Calculated properties

We ran HSE06 on V₃Au₅ [Amm2] (remark: doubtful) and found that its enthalpy of formation is -0.16 eV per atom. Experiment gives unstrained Ta (Im-3m) a volume of 18.06 Å³/atom (diffraction). We ran EAM (force field) on body-centered cubic elemental tantalum (+1% uniaxial strain along [001]) and found that its cell volume per atom is 18.1 Å³ per atom. When TaNbMo₃ [R3m] is calculated with LAK, the cell volume per atom is 17.3 Å³ per atom. We ran r2SCAN on ordered Ba₂Si₀.₅Ge₀.₅ [R3̄m] (remark: without LO-TO splitting) and found that its highest optical phonon frequency at Γ is 185 cm-1.